Computed values

Q: What does PET-OMat-S (machine-learned potential) give for TaTiC (space group R3m, No. 160) (remark: without LO-TO splitting)?
A: The highest Γ-point phonon frequency is 658 1/cm.

Task: estimate the DFT (PBEsol) result for MgGeO2 (space group R-3m) (remark: without LO-TO splitting).
Answer: highest Γ-point phonon frequency 486 1/cm

Task: estimate the r2SCAN meta-GGA result for Ta3NbC4 (space group I4/mmm) (remark: without LO-TO splitting).
Answer: highest Γ-point phonon frequency 619 1/cm

Q: What does PET-OMAD-S (machine-learned potential) give for SbAlP2 (space group P3m1) (remark: without LO-TO splitting)?
A: The highest Γ-point phonon frequency is 469 1/cm.

Q: What does DFT (PBEsol) give for TaNbMoP3 (space group P-6) (remark: without LO-TO splitting)?
A: The highest Γ-point phonon frequency is 396 1/cm.

Task: estimate the DFT (PBEsol) result for O3-NaScO2 (+1% (0001) biaxial strain) (remark: without LO-TO splitting).
Answer: highest Γ-point phonon frequency 520 1/cm

Q: What does DFT (PBEsol) give for NbTi3N4 (space group P4/mmm, No. 123) (remark: without LO-TO splitting)?
A: The highest Γ-point phonon frequency is 605 1/cm.

Q: What does PET-OMat-S+D3(BJ) (machine-learned potential) give for wurtzite SiC (-0.75% (10-10) biaxial strain) (remark: without LO-TO splitting)?
A: The highest Γ-point phonon frequency is 851 1/cm.
As measured, unstrained SiC (3-layer polytype, F-43m) has a highest zone-centre phonon of 795 cm⁻¹ (Raman).

Task: estimate the DFT-LDA result for Heusler HfPd2Ga (remark: without LO-TO splitting).
Answer: highest Γ-point phonon frequency 155 1/cm

Task: estimate the SevenNet-0 (machine-learned potential) result for zinc-blende ZnS (space group F-43m) (+2.4% biaxial strain in the (001) plane) (remark: without LO-TO splitting).
Answer: highest Γ-point phonon frequency 227 1/cm
Experimentally, unstrained ZnS (F-43m) has a highest zone-centre phonon of 278 cm⁻¹ (at 16 K, by Raman scattering).

Task: estimate the DFT (PBEsol) result for sphalerite ZnSe (under uniaxial strain of -2% in the [001] direction) (remark: without LO-TO splitting).
Answer: highest Γ-point phonon frequency 212 1/cm
As measured, unstrained ZnSe (zinc blende, F-43m) has a highest zone-centre phonon of 205 cm⁻¹ (powder, 300 K, Raman scattering).

Q: What does MACE-MPA-0 (machine-learned potential) give for hcp Lu (+3% equibiaxial strain in (0001), other strain components zero) (remark: without LO-TO splitting)?
A: The highest Γ-point phonon frequency is 71 1/cm.

Q: What does DFT (PBEsol) give for AgInTe2 (space group I-42d) (remark: without LO-TO splitting)?
A: The highest Γ-point phonon frequency is 165 1/cm.
Experimentally, it has a highest zone-centre phonon of 168 cm⁻¹ (far-infrared reflectivity).

Q: What does DFT (PBEsol) give for sphalerite ZnTe (-0.8% (001) biaxial strain) (remark: without LO-TO splitting)?
A: The highest Γ-point phonon frequency is 189 1/cm.
Experiment gives unstrained ZnTe (zinc blende, F-43m) a highest zone-centre phonon of 177 cm⁻¹ (single crystal, 300 K, off-resonance Raman).

Task: estimate the DFT (PBEsol) result for TiCuAl2 (space group P4/mmm, No. 123) (remark: without LO-TO splitting).
Answer: highest Γ-point phonon frequency 382 1/cm

Task: estimate the DFT (PBEsol) result for wurtzite AlN (space group P63mc, No. 186) (remark: without LO-TO splitting).
Answer: highest Γ-point phonon frequency 715 1/cm
Measurements on AlN (F-43m) find a highest zone-centre phonon of 646 cm⁻¹ (film, infrared spectroscopic ellipsometry).

Task: estimate the r2SCAN meta-GGA result for YAs (space group Fm-3m, No. 225) (keeping the YSb lattice) (remark: without LO-TO splitting).
Answer: highest Γ-point phonon frequency 101 1/cm

Task: estimate the DFT (PBEsol) result for CaB6 (space group Pm-3m, No. 221) (remark: without LO-TO splitting).
Answer: highest Γ-point phonon frequency 1286 1/cm
Measurements on it find a highest zone-centre phonon of 1279 cm⁻¹ (powder, Raman at ambient pressure).

Task: estimate the EAM (force field) result for hexagonal close-packed Ag (+1% (0001) biaxial strain) (remark: without LO-TO splitting).
Answer: highest Γ-point phonon frequency 172 1/cm

Task: estimate the DFT (PBEsol) result for Mo2SiP (space group P-6m2, No. 187) (remark: without LO-TO splitting).
Answer: highest Γ-point phonon frequency 451 1/cm

Task: estimate the MACE-MPA-0 (machine-learned potential) result for RuMo3N4 (space group P-6m2, No. 187) (remark: without LO-TO splitting).
Answer: highest Γ-point phonon frequency 588 1/cm

Q: What does MACE-MPA-0 (machine-learned potential) give for rock-salt TaC (space group Fm-3m, No. 225) (-1.6% (001) biaxial strain) (remark: without LO-TO splitting)?
A: The highest Γ-point phonon frequency is 510 1/cm.

Task: estimate the DFT (PBEsol) result for quartz (SiO2) (space group P3121, No. 152) (+1% (0001) biaxial strain) (remark: without LO-TO splitting).
Answer: highest Γ-point phonon frequency 1143 1/cm
Experimentally, unstrained SiO2 (P3221) has a highest zone-centre phonon of 1157 cm⁻¹ (1.5 K, infrared reflectivity fit).

Q: What does DFT (PBEsol) give for CSi7 (space group P3m1, No. 156) (remark: without LO-TO splitting)?
A: The highest Γ-point phonon frequency is 710 1/cm.